Compound, Symmetry, Case, Functional, Remark, Result, expt.
ordered MnAs0.25P0.75, "P-6m2, #187", -, MACE-MPA-0 (machine-learned potential), doubtful: it relaxed to a cell whose proportions differ from the given one's by over 8%, elastic stiffness c44 144.3 GPa; polycrystalline Poisson's ratio ν (Hill average) 0.199; longitudinal acoustic velocity (polycrystalline average) 4.709 km s⁻¹; v_t (polycrystal) 2.887 km s⁻¹; Debye temperature from elastic wave velocities 408.1 K, -
ordered W0.5Mo0.5SeTe, "P-6m2, #187", (0001)-plane biaxial strain: +0.75%, PBE+D3(BJ), doubtful, m_h* (harmonic average over directions) 0.581 mₑ, -
NiAl5, "R-3c, #167", -, MACE-MPA-0 (machine-learned potential), without LO-TO splitting, top zone-centre optical mode 341 1/cm, -
Pb3Ge3WO12, "R3, #146", -, LDA, doubtful: it includes the strain energy of another functional's geometry, formation energy per atom -1.85 eV/atom, -
ordered Ge0.5Si2.5N4, "I-4, #82", "(001) plane strained biaxially by +1.6%, remaining dimensions unchanged", HSE06@PBE, -, computed bandgap 4.95 eV, -
GeSi3O8, C2, -, LDA, -, computed bandgap 4.48 eV, -
Ba5In4S7Te4, Imm2, +1% biaxial strain in the (001) plane, PBEsol, -, maximum first-shell In–neighbour separation r_max 2.800 angstrom; relative change in the (001) interplanar spacing -0.822 %, -
Y2Ga3Al2N7, "R3m, #160", -, PET-OMAD-S+D3(BJ) (machine-learned potential), -, cell volume per atom 10.2 Å3/atom, -
FeYAsS, "P4/nmm, #129", -, PBE, -, cell volume per atom 19.8 Å3/atom, -
Sn5STe4, I4/mmm, -, AM05, -, formation energy per atom -0.31 eV/atom, -
TiNbCu3, "I4mm, #107", -, LDA, -, magnetic moment per atom 0.00 Bohr magnetons per atom, -
A-type Pr2O3, "P-3m1, #164", -, LDA (VWN), -, computed bandgap 0.00 eV, "band gap = 3.9 eV (single crystal, optical absorption edge)"
Co2NiSi6, I4/mmm, +1.2% biaxial strain in the (001) plane, PBE, -, density of states within about 0.2 eV of the Fermi energy 0.254 states/eV per atom; energy relative to the unstrained structure 2.514 meV atom⁻¹; average in-plane stress (tensile positive) 2.376 GPa, -
GaInBN3, P3m1, -, SevenNet-l3i5 (machine-learned potential), -, lowest optical-branch frequency at the BZ center (negative for an imaginary mode) -254.8 1/cm, -
ordered Mg0.5Zn0.5GeO3, "R3, #146", -, MACE-MPA-0 (machine-learned potential), -, elastic stiffness c44 48.69 GPa; polycrystalline Poisson's ratio ν (Hill average) 0.302; longitudinal acoustic velocity (polycrystalline average) 6.895 km s⁻¹; v_t (polycrystal) 3.675 km s⁻¹; Debye temperature from elastic wave velocities 563.5 K, -
WSnS2Se2, "Cm, #8", -, optB88-vdW, doubtful: it includes the strain energy of another functional's geometry, formation energy per atom -0.30 eV/atom, -
MnFeCo2Ni4, Pmm2, -, PET-OMat-S (machine-learned potential), -, Hill-averaged shear modulus G_H 84.96 GPa; Young's modulus (Voigt–Reuss–Hill average) 216.2 GPa; polycrystalline Poisson's ratio ν (Hill average) 0.272; longitudinal acoustic velocity (polycrystalline average) 5.600 km s⁻¹; v_t (polycrystal) 3.134 km s⁻¹; Debye temperature from elastic wave velocities 465.3 K, -
LiBiO3, "R-3c, #167", at 5 GPa, revTPSS, doubtful, m_h* (harmonic average over directions) 2.518 mₑ, -
Sr2ZrSnO6, "I4/m, #87", (001)-plane biaxial strain: -0.75%, PET-MAD-S 1.6 (machine-learned potential), -, cell volume per atom 13.5 Å3/atom, -
Ta2MoCo9, "R-3m, #166", -, PBE, -, computed bandgap 0.00 eV, -
Pb4SnSe4Te, "R3m, #160", -, vdW-DF-C09, -, formation energy per atom -0.55 eV/atom, -
ordered InTe0.25Se0.5S0.25, "P3m1, #156", -, PBE+D3(BJ), -, lowest optical-branch frequency at the BZ center (negative for an imaginary mode) 19.41 1/cm, -
LaFeO3, "Pm-3m, #221", -, r²SCAN, -, magnetic moment per atom 0.76 Bohr magnetons per atom, "LaFeO3 (orthorhombic perovskite, Pnma): saturation moment per atom = 0.0088 μB (single crystal, in a saturating field, weak ferromagnetic moment of canted antiferromagnet, bulk)"
CrFeGa2, "P4/mmm, #123", +1.6% uniaxial strain parallel to [110], PBE, -, cell volume per atom 13.5 Å3/atom, -